DFT results

Compound & Symmetry & Case & Theory & Remark & Volume [Å³ per atom] & experiment \\
\hline
Ga2AlInN2As2 & P3m1 & 2 + 2 superlattice & PET-OMat-S (machine-learned potential) & - & 18.3 & - \\
ordered SnSe0.5S1.5 & C2, no. 5 & - & DFT-r2SCAN & - & 29.8 & - \\
ordered Zn0.5Cd0.5Se & P3m1, no. 156 & - & DFT-PBE & - & 26.6 & - \\
PtNiCu & P3m1, no. 156 & - & PET-OMat-S (machine-learned potential) & - & 13.0 & - \\
cubic BaTiO3 & Pm-3m & - & DFT-PBEsol & - & 12.5 & volume 13.14 Å³/atom (298 K, diffraction) \\
ordered In0.5Ga0.5P0.5Sb0.5 & P3m1, no. 156 & - & DFT (LDA) & - & 26.4 & - \\
ordered NiSi0.75Ge0.25 & Pm, no. 6 & - & SevenNet-l3i5 (machine-learned potential) & - & 12.5 & - \\
NiPtPd2Si4 & Pm & 1 + 1 superlattice & DFT-PBE & - & 14.5 & - \\
ordered Ba0.5Sr0.5Hf0.5Zr0.5O3 & R-3m, no. 166 & superlattice with a 2 + 2 repeat & DFT-PBEsol & - & 14.2 & - \\
Pb3CdSe2S2 & R-3m, no. 166 & superlattice with a 4 + 4 repeat & DFT-PBE & - & 27.2 & - \\
ordered Mo0.5W0.5O3 & P4mm, no. 99 & superlattice with a 1 + 1 repeat & SevenNet-0 (machine-learned potential) & - & 14.5 & - \\
ceria (CeO2) & Fm-3m, no. 225 & - & MACE-MPA-0+D3(BJ) (machine-learned potential) & - & 13.3 & volume 13.19 Å³/atom (295 K, diffraction) \\
ordered Cs0.5Rb0.5SnBr3 & P4/mmm, no. 123 & superlattice with a 2 + 2 repeat & DFT-PBE & - & 40.9 & - \\
ordered Hf0.5Zr0.5CrCN & P3m1, no. 156 & superlattice with a 1 + 1 repeat & MACE-MPA-0 (machine-learned potential) & not the ground state & 10.5 & - \\
TaAsP & P2/m & 1 + 1 superlattice & PET-OMAD-S (machine-learned potential) & - & 16.6 & - \\
ScGaO3 & P6_3/mmc, no. 194 & - & DFT-PBE & - & 11.4 & - \\